First-principles data

Within r²SCAN, Co$_{2}$Fe$_{8}$Si (C2/m) is found to have a rigidity modulus of 94 GPa and an E-modulus of 243 GPa.
Zn$_{10}$LaCa(011) surface (Pmmm) was studied in r²SCAN, where its surface formation energy equals 1.08 J m⁻².
Within r²SCAN, CuGeAsS (R3m) is found to have a r2SCAN electron-phonon coupling constant λ at a doping of 0.1 holes per atom of 0.16, an Allen–Dynes log-average phonon frequency (0.1 holes/atom, r2SCAN) of 14.8 meV, a r2SCAN-based critical temperature for superconductivity in anisotropic theory under p-type doping of 0.1 holes per atom of 0.0 K and a r2SCAN superconducting transition temperature at a doping of 0.1 holes per atom of 0.0 K.
Within r²SCAN, Ti3TaC4 (Pm-3m) is found to have a r.m.s. velocity on the Fermi surface of 7.15 10⁵ m/s, a ħω_p,a of 5.22 eV, an ω$_{p}$,b of 5.22 eV and a c-axis plasma frequency of 5.22 eV.
PdTeICl (P$\bar{1}$) was studied in rev-vdW-DF2, where its volume per atom equals 26.6 A^3/atom.
Within r²SCAN, CdRh$_{4}$Tm$_{3}$ (R$\bar{3}$m) (remark: 4f moments left out) is found to have a magnetic moment per atom of 0.00 Bohr magnetons per atom.
RhSbS(100) surface (P2$_{1}$3) was studied in r²SCAN+rVV10, where its ionization energy equals 5.08 eV.
CaGaO$_{4}$B (Ccc2) was studied in DD-RSH-CAM with spin-orbit coupling, where its calculated VBM–CBM gap equals 8.35 eV.
Within HSE, magnesium scandium sulfide thiospinel is found to have a calculated min. direct gap of 2.61 eV. In the lab, it shows a band gap of 3.0 eV (powder, 300 K, optical).
RhRuMn$_{6}$(100) surface (P4/mmm) was studied in r²SCAN, where its surface formation energy equals 1.99 J m⁻².
ZnFeRhO4 (Imma) was studied in r²SCAN+U, where its density ρ equals 6.29 g/cm³ and its signed distance to the hull of all other phases (positive above) equals -3 meV atom⁻¹.
Ca$_{3}$N$_{2}$ (calcium nitride) (Ia$\bar{3}$) was studied in r²SCAN, where its volume per atom equals 18.5 A^3/atom.